Ni$_4$Ta$_3$ (I4/mmm) by MACE-MPA-0 (machine-learned potential) => V/N 14 Å3/atom
B2 CuPd (Pm$\bar{3}$m) by r2SCAN+SOC => V/N 13 Å3/atom [expt.: volume = 13.34 Å³/atom (diffraction)]
Zn$_2$RhCa (Cmcm) by r2SCAN => V/N 19 Å3/atom
ordered Sn$_{0.6}$Si$_{0.4}$ (Imm2) by PET-OMAD-S (machine-learned potential) => V/N 28 Å3/atom